DFT results

## L12 scandium trialuminide (Pm-3m, No. 221), ε_biax = -3% in the (110) plane
DFT-PBEsol results
theoretical density: 3.239 g/cm^3
⟨d_NN⟩: 2.793 Å
minimum distance from Al to its nearest neighbors: 2.793 Å
longest center-to-vertex distance in the Al coordination polyhedron: 2.925 Å
(110) out-of-plane strain: 1.602 %
measured: unstrained ScAl3 (Pm-3m): density = 3.032 g/cm³ (X-ray density)

## InAl3P4 (P-43m)
DFT-PBEsol results
theoretical density: 3.076 g/cm^3
⟨d_NN⟩: 2.395 Å
lattice parameter along the a axis: 5.567 Å
P-site bond length averaged over the 4 nearest neighbours: 2.412 Å

## Cu2ICl (P-4m2)
DFT-PBEsol results
theoretical density: 5.392 g/cm^3
⟨d_NN⟩: 2.390 Å
average distance between I and its 4 nearest neighbours: 2.547 Å
average distance between Cl and its 4 nearest neighbours: 2.338 Å

## rock-salt TiN (Fm-3m)
DFT-PBEsol results
theoretical density: 5.532 g/cm^3
⟨d_NN⟩: 2.102 Å
lattice parameter along the a axis: 4.204 Å
average distance between Ti and its 6 nearest neighbours: 2.102 Å
measured: density = 5.44 g/cm³ (cubic, theoretical (X-ray) density), a = 4.24 Å

## Ca2ZnAs2 (I4/mmm)
DFT-r2SCAN results
theoretical density: 3.484 g/cm^3
⟨d_NN⟩: 2.547 Å
lattice parameter along the a axis: 4.266 Å
lattice parameter c: 15.47 Å
average distance from the As site to the atoms in its nearest-neighbour shell: 2.276 Å

## ordered NbZr0.5Ti0.5N2 (P4mm, No. 99)
DFT-r2SCAN results
theoretical density: 7.311 g/cm^3
⟨d_NN⟩: 2.168 Å
lattice parameter along the a axis: 3.126 Å
lattice parameter c: 8.853 Å
Nb-site bond length averaged over the 6 nearest neighbours: 2.220 Å

## L10 NiCu
DFT-PBEsol results
theoretical density: 9.447 g/cm^3
⟨d_NN⟩: 2.461 Å
lattice parameter along the a axis: 2.461 Å
lattice parameter c: 3.549 Å
Ni-site bond length averaged over the 12 nearest neighbours: 2.477 Å

## sphalerite-type cadmium(II) selenide
DFT-PBEsol results
theoretical density: 5.627 g/cm^3
⟨d_NN⟩: 2.637 Å
lattice parameter along the a axis: 6.090 Å
Se-site bond length averaged over the 4 nearest neighbours: 2.637 Å
measured: density = 5.74 g/cm³ (zincblende, 300 K), a = 6.06 Å (zincblende, 300 K)

## SrGaSiH (P3m1, No. 156)
DFT-PBEsol results
theoretical density: 4.280 g/cm^3
lattice parameter along the a axis: 4.151 Å
lattice parameter c: 4.848 Å
Si-site bond length averaged over the 3 nearest neighbours: 2.447 Å
measured: a = 4.188, c = 5.003 Å (diffraction)

## rocksalt magnesium selenide (Fm-3m, No. 225)
DFT-PBEsol results
theoretical density: 4.239 g/cm^3
⟨d_NN⟩: 2.725 Å
lattice parameter along the a axis: 5.450 Å
Se-site bond length averaged over the 6 nearest neighbours: 2.725 Å
measured: density = 4.21 g/cm³ (rock salt), a = 5.462 Å (rock salt)

## NaTl-type LiGa
DFT-PBEsol results
theoretical density: 4.370 g/cm^3
⟨d_NN⟩: 2.665 Å
lattice parameter along the a axis: 6.154 Å
Ga-site bond length averaged over the 8 nearest neighbours: 2.665 Å
measured: a = 6.22 Å (NaTl type, 300 K)

## LaOs2Si2 (I4/mmm)
DFT-PBEsol results
theoretical density: 10.92 g/cm^3
⟨d_NN⟩: 2.566 Å
lattice parameter along the a axis: 4.196 Å
lattice parameter c: 9.942 Å
Os-site bond length averaged over the 4 nearest neighbours: 2.395 Å
measured: a = 4.199 Å